First-principles data

With HSE06, we obtain for Li15CrO8 (Cm) a computed band gap of 2.92 eV.
Calculations on AlBe<sub>3</sub>CuO<sub>5</sub> (P6<sub>3</sub>mc, no. 186) with r²SCAN+U yield a computed band gap of 3.27 eV.
With r2SCAN, we obtain for Bi<sub>2</sub>O<sub>3</sub> (bismuth(III) oxide) (I-43d, no. 220) a computed band gap of 3.15 eV. As measured, Bi2O3 (cubic) has a band gap of 2.9 eV (300 K, approximate).
With HSE06, we obtain for CaTh(PO4)2 (Pnma) a computed band gap of 7.12 eV.
Calculations on Cu2WO4 (P2/c) with r2SCAN yield a computed band gap of 1.63 eV. When Cu2WO4 (P1) is measured, the band gap is 1.97 eV (powder, diffuse reflectance).
Calculations on MgY<sub>4</sub>As<sub>4</sub>Te (I4/mmm, no. 139) with r2SCAN yield a computed band gap of 0.00 eV.
With HSE06, we obtain for Al<sub>5</sub>H<sub>6</sub>C<sub>3</sub>(PO<sub>4</sub>)<sub>5</sub> (P2<sub>1</sub>, no. 4) a computed band gap of 6.51 eV.
With DD-RSH-CAM with spin-orbit coupling, we obtain for HgLiBO<sub>3</sub> (P-6, no. 174) a computed band gap of 3.89 eV.
Calculations on ScMg<sub>2</sub>BiO<sub>6</sub> (R3, no. 146) with HSE06 yield a computed band gap of 3.56 eV.
With HSE06, we obtain for double perovskite UZnSr<sub>2</sub>O<sub>6</sub> a computed band gap of 3.66 eV.
With HSE06, we obtain for CuCsTe (Cmcm, no. 63) a computed band gap of 2.64 eV.
With r2SCAN, we obtain for HgPd<sub>5</sub>RuNiSc<sub>8</sub> (P4/nmm, no. 129) a computed band gap of 0.00 eV.